[DFT (PBE)] wittichenite (Cu3BiS3): volume = 19.8 Å³/atom; vs lab value: volume = 19.26 Å³/atom (diffraction)
[SevenNet-0 (machine-learned potential)] ZnZr2 (I4/mmm): volume = 20.9 Å³/atom
[DFT (PBEsol)] B32 LiGa (remark: doubtful): volume = 14.5 Å³/atom; vs lab value: volume = 14.67 Å³/atom (diffraction)
[PET-MAD-S 1.6 (machine-learned potential)] Cd3Zn3C2S2 (Cmm2): volume = 17.5 Å³/atom
[DFT (PBEsol)] Pd5CoSi2Ge (Pm): volume = 13.7 Å³/atom
[GFN1-xTB (tight binding)] GeSi3C3Sn (P3m1), under biaxial strain of +1% in the (0001) plane: volume = 14.4 Å³/atom
[DFT-LDA] KI (Fm-3m): volume = 39.9 Å³/atom; vs lab value: volume = 43.78 Å³/atom (diffraction)
[GFN1-xTB (tight binding)] CoNi4Si10 (R-3m), uniaxial [0001] strain of -1%: volume = 14.6 Å³/atom
[DFT (PBEsol)] BaCaHf2O6 (Pmm2): volume = 14.0 Å³/atom
[DFT-LDA] ZrI4 (P2/c), uniaxial [100] strain of -1.2%: volume = 38.0 Å³/atom
[PBEsol+U] NaLaO2 (I4_1/amd): volume = 16.1 Å³/atom
[DFT (PBEsol)] SnSi4C3Ge2 (I-4m2): volume = 15.2 Å³/atom
[DFT (PBEsol)] HfNbO4 (P-4m2): volume = 10.6 Å³/atom
[PET-MAD-S 1.6 (machine-learned potential)] ScVH2 (Pmmm): volume = 10.3 Å³/atom
[PET-OMat-S+D3(BJ) (machine-learned potential)] ordered Hf0.5Zr0.5Se2 (P-4m2): volume = 23.5 Å³/atom
[DFT (PBEsol)] Ga5AlAs6 (Pm): volume = 22.8 Å³/atom
[rev-vdW-DF2] GeInSbS4 (R3m): volume = 22.6 Å³/atom
[PBE+D3(BJ)] CuI (P3m1), under biaxial strain of -2% in the (0001) plane: volume = 25.0 Å³/atom; vs lab value: unstrained CuI (F-43m): volume = 27.74 Å³/atom (diffraction)
[DFT (PBE)] cubic perovskite GeTiO3: volume = 11.7 Å³/atom
[DFT (PBE)] δ-MoN (P6_3mc), uniaxial [0001] strain of +1%: volume = 10.2 Å³/atom; vs lab value: unstrained MoN (P63mc): volume = 10.01 Å³/atom (diffraction)
[PET-MAD-S 1.6 (machine-learned potential)] Zr2Ti4NbN7 (R-3m): volume = 10.5 Å³/atom
[DFT-LDA] Na8InHg3Pb4 (P-6m2), under biaxial strain of +1.5% in the (0001) plane: volume = 26.9 Å³/atom
[DFT (PBEsol)] Ca2In (Pnma), under biaxial strain of +1% in the (001) plane: volume = 31.2 Å³/atom; vs lab value: unstrained Ca2In (Pnma): volume = 32.53 Å³/atom (diffraction)
[DFT (PBEsol)] HfGeSiO6 (P2): volume = 18.0 Å³/atom
[MACE-MPA-0+D3(BJ) (machine-learned potential)] elpasolite K2NaAlF6, under biaxial strain of +0.75% in the (111) plane: volume = 13.7 Å³/atom; vs lab value: unstrained K2NaAlF6 (Fm-3m): volume = 13.36 Å³/atom (diffraction)
[DFT (PBE)] WRu11 (R32): volume = 13.9 Å³/atom
[optB88-vdW] Ag: volume = 17.5 Å³/atom; vs lab value: volume = 17.06 Å³/atom (diffraction)
[vdW-DF-cx] Mg2Cd3Hg3Te8 (P222): volume = 34.9 Å³/atom
[MACE-MPA-0 (machine-learned potential)] MgZrBi2 (R-3m): volume = 27.5 Å³/atom
[revPBE] TiZrC2 (P4/mmm): volume = 11.9 Å³/atom
[DFT-LDA] InSbSe2Te (R3m): volume = 26.2 Å³/atom
[RPBE] MnRhNiPb (F-43m): volume = 16.4 Å³/atom